First-principles data

When hexagonal La2O3 (P-3m1) is calculated with r2SCAN, of the electrons alone, at long wavelengths, the birefringence is 0.028 and the refractive index is 2.110. In the lab, La2O3 (P-3m1) shows a refractive index of 2.03 (at 589 nm, only one index listed).
We ran HSE06, on the structure from r2SCAN, of the electrons alone, at long wavelengths on m-hafnia and found that its birefringence in HSE06 is 0.075 and its refractive index in HSE06 is 2.065. In the lab, HfO2 (monoclinic, P21/c) shows a refractive index of 2.01 (film, at 550 nm, spectroscopic ellipsometry).
We ran strained cells' stresses (r2SCAN) on BiTaO4 (Pnna) and found that its longitudinal modulus, as AMSET was given it is 172 GPa.
When orthorhombic lanthanum indate is calculated with HSE06, with r2SCAN's spin-orbit correction, the calculated band gap in the photodiode is 4.31 eV.